First-principles data

* CaB2O4 (space group Pbcn), compare: structure: LDA volume in the local-density approximation 10.43 Å³/atom, formation energy in the local density approximation -3.010 eV/atom [experiment: volume 10.98 Å³/atom (diffraction), formation enthalpy -2030.9 kJ/mol (single crystal, 298 K)]
* hexagonal BMg$_3$N$_3$ (space group P6$_3$/mmc), compare: mixture: LDA volume in the local-density approximation 11.99 Å³/atom, formation energy in the local density approximation -1.075 eV/atom [experiment: volume 12.46 Å³/atom (diffraction)]
* tetragonal Ge$_2$Ni$_4$Sc (space group P4$_2$/mnm), compare: elements: LDA volume in the local-density approximation 12.61 Å³/atom, formation energy in the local density approximation -0.577 eV/atom